DFT results

With r²SCAN+D3(BJ), we obtain for C12H14N4O2 in P21/c (remark: doubtful) a reciprocal of the direction-averaged inverse hole effective mass of 6.721 m0.

With PBEsol+DMFT, we obtain for Ti3Al in P63/mmc (-1% biaxial strain in the (11-20) plane) a long-time d-shell moment in the paramagnet (maximum over sites) of 0.166 Bohr magnetons, a largest unscreened (instantaneous) d-shell local moment of 1.671 Bohr magnetons and a quasiparticle mass enhancement 1/Z of 1.217.

Calculations on VTi5Al2 in R-3m with HSE yield a mean density of states in a window of roughly ±0.2 eV centred on E_F of 0.384 states/eV per atom, a degree of spin polarisation around E_F of -23.69 % and a largest local spin magnetic moment μ_spin of 2.347 Bohr magnetons.

With GGA-PBEsol, we obtain for URuGa in P-62m (+1.5% uniaxial strain along [0001]) a strain averaged over the two transverse directions of -0.707 %.

Calculations on ordered Sr0.5Ca0.5As2 in C2/m with HSE yield an atomic volume of 25 Å3/atom.

With GGA-PBEsol, we obtain for Sr2CdPBi in Cmc21 (remark: doubtful: the gap is so narrow that the bands may be inverted) a reciprocal of the direction-averaged inverse hole effective mass of 0.086 m0.

With HSE, we obtain for Co2Ag3Ru3 in Amm2 a total magnetic moment per atom of 1.2 Bohr magnetons per atom.

With r²SCAN+D3(BJ), we obtain for ZrTeS2 in Pm a mean density of states in a window of roughly ±0.2 eV centred on E_F of 0.037 states/eV per atom.

Calculations on Cd2SnGeAs4 in Ama2 with GGA-PBEsol yield an atomic volume of 27 Å3/atom.

Calculations on HgSnSTe in I-4m2 with HSE yield a theoretical energy gap of 0.0 eV.

Calculations on NiSi2P3 in Imm2 with PBEsol+DMFT yield a long-time d-shell moment in the paramagnet (maximum over sites) of 0.089 Bohr magnetons, a largest unscreened (instantaneous) d-shell local moment of 0.982 Bohr magnetons and a quasiparticle mass enhancement 1/Z of 1.252.

With MACE-MPA-0+D3(BJ) (machine-learned potential), we obtain for rocksalt YN (+1.6% biaxial strain in the (110) plane) (remark: without LO-TO splitting) a maximum zone-center phonon frequency (no LO-TO splitting) of 210 cm^-1.

With r²SCAN, we obtain for In4BiAs2Sb in C2 a total-energy difference E − E(ordered P-4m2) of 0.592 meV per atom.

Calculations on CrCo2PdN in P4/mmm with HSE03 yield a total magnetic moment per atom of 1.4 Bohr magnetons per atom.

With GGA-PBEsol, we obtain for Mn4Al4Si3Ge in I4mm (no spin) a mean density of states in a window of roughly ±0.4 eV centred on E_F of 0.948 states/eV per atom and a ΔE vs. FM start of 143.3 meV per Mn atom.

With r²SCAN, we obtain for α-PbO2-type SnO2 in Pbcn (-2.4% uniaxial strain along [001]) an atomic volume of 12 Å3/atom. Experimentally, unstrained SnO2 (P42/mnm) has a volume of 11.92 Å³/atom (diffraction).

With HSE, we obtain for Mg2Hg2SSe3 in P3m1 (on the lattice of Mg2Cd2SSe3) a bulk modulus K of 54 GPa.

Calculations on NbGeC2 in P3m1 (+2% biaxial strain in the (0001) plane) with r²SCAN yield a cell length a of 3.369 Å, a unit-cell edge length c of 22.02 Å, a crystal density of 5.817 g/cm3, a mean NN distance of 2.034 Å, a minimum first-shell distance around C of 2.002 Å and a longest C bond length in the first coordination shell of 2.170 Å.

Calculations on InScGe2O7 in C2/m (C2 order with 67% unlike pairs) with DFT-LDA (remark: doubtful: it includes the strain energy of another functional's geometry) yield a total energy with respect to the C2 configuration with 100% unlike-atom pairs of -3.103 meV per atom.

With r²SCAN50, we obtain for C10H12O8 in P-1 (at 2 GPa) a theoretical E_g (direct) of 7.780 eV.

Calculations on ZrRuCoAl in F-43m (on the lattice of ZrRuCoGa) with HSE (remark: doubtful) yield a theoretical E_g (direct) of 0.722 eV.

With TPSSh, we obtain for Ba2SrCaTe4 in P2/m a theoretical E_g (direct) of 2.159 eV.

With r²SCAN, we obtain for AgSeO2F in P21/m a conduction-band effective mass of 1.17 m0.

With vdW-DF, we obtain for Mg2Al2Se3Te2 in P-3m1 an atomic volume of 28 Å3/atom.